crystal  symmetry  system  lab value  method  remark  result
Co4PtNi3  C2/m  -0.75% biaxial strain in the (100) plane  -  r2SCAN meta-GGA  -  magnetization M 1.23 μB/atom
ZnSn2Se3  Immm  -  -  DFT (PBEsol)  -  ΔHf -0.40 eV/atom
CdHg3Zn3Te7  R3m  -1.2% biaxial strain in the (0001) plane  -  SG4  -  strain energy per atom 2.399 meV per atom; avg. in-plane stress (+ = tension) -0.960 GPa
B6AlSb6As  R3m  at 2 GPa  -  r2SCAN meta-GGA  -  average volume per atom 18.5 Å³/atom
LaIrPdSb2  P4/nmm  -3% uniaxial strain along [001]  -  PET-OMAD-S (machine-learned potential)  -  average volume per atom 21.9 Å³/atom
beta-cristobalite silicon(IV) oxide  I-42d  +2.4% biaxial strain in the (100) plane, other dimensions held  -  HSE06 hybrid DFT  -  average distance from each atom to its closest neighbor 1.610 Å; d_min(O–first shell) 1.607 Å; longest O–neighbour distance in the first coordination sphere 1.614 Å
YNi7Al4  Pm  -  -  r2SCAN meta-GGA  -  mean distance between the yttrium site and the 12 closest atoms 2.914 Å
BiBr3 (bismuth(III) bromide)  P21/c  -0.5% uniaxial strain along [010]  unstrained BiBr3 (C2/m): volume = 36.37 Å³/atom (diffraction)  PET-OMat-S+D3(BJ) (machine-learned potential)  -  average volume per atom 35.3 Å³/atom
La2Pd4Al3Si  P-4m2  -  -  rMS-RPBEl  doubtful  DOS within ~0.2 eV of EF 0.623 states/eV per atom
AlAsO4 (aluminum orthoarsenate)  C2221  -1% biaxial strain in the (001) plane  -  DFT-LDA  -  directional harmonic mean hole mass ⟨1/mh*⟩⁻¹ 2.574 m₀
SnHg3S4  P-43m  -  -  GW (G0W0 from r²SCAN)  -  calculated band gap Eg 1.00 eV
W2V2S5Te3  P3m1  -  -  HSE06+D3(BJ)  -  calculated band gap Eg 0.00 eV
Nb3Mn5Co3Zn  P3m1  -0.75% uniaxial strain along [0001]  -  r2SCAN meta-GGA  doubtful  magnetization M 0.19 μB/atom
AgAuS  Ima2  -  -  MACE-MPA-0+D3(BJ) (machine-learned potential)  -  average volume per atom 22.2 Å³/atom
LuMg2La  Fm-3m  -  -  r2SCAN meta-GGA  -  average volume per atom 28.5 Å³/atom
Mn5B2  C2/c  +2% uniaxial strain along [010]  -  r2SCAN meta-GGA  -  magnetization M 2.21 μB/atom
ordered Cs0.5K0.5IO3  Pm  -0.75% biaxial strain in the (001) plane  -  HSE06+BSE  -  binding energy of the lowest Q = 0 exciton 0.681 eV; energy of the first bright exciton 3.443 eV; real part of the complex refractive index at 589 nm with excitonic effects 1.950
HfCo2Al5  I4/mmm  -  -  PET-OMat-S (machine-learned potential)  -  polycrystalline shear modulus in the Voigt-Reuss-Hill approximation 93.89 GPa; Hill-averaged Young's modulus 225.7 GPa; single-crystal elastic constant C11 248.4 GPa; single-crystal elastic constant C12 65.07 GPa; single-crystal elastic constant C13 68.79 GPa; single-crystal elastic constant C33 234.3 GPa
TaMo5W3  Imm2  -  -  DFT (PBEsol)  -  DOS within ~0.2 eV of EF 0.458 states/eV per atom
V5Al  C2/m  -  -  PET-OMat-S (machine-learned potential)  -  lowest q = 0 optical phonon frequency ν_opt (minus sign if imaginary) 140.8 cm^-1
C20Cl14N4  P-1  at 3 GPa  -  rVV10  -  me* 1.58 m₀
VPt2Se5Te  P3m1  -  -  DFT (PBEsol)  -  DOS within ~0.2 eV of EF 0.400 states/eV per atom; degree of spin polarisation around EF 64.46 %; maximum atom-resolved spin moment 1.976 Bohr magnetons
Ga5AlP2As4  Pmm2  -  -  DFT (PBEsol)  -  lowest q = 0 optical phonon frequency ν_opt (minus sign if imaginary) 56.00 cm^-1
YFeCd5  P4/mmm  +1.6% biaxial strain in the (110) plane, other dimensions held  -  DFT (PBEsol)  not the ground state  average distance from each atom to its closest neighbor 2.857 Å; d_min(Cd–first shell) 2.737 Å; longest Cd–neighbour distance in the first coordination sphere 3.325 Å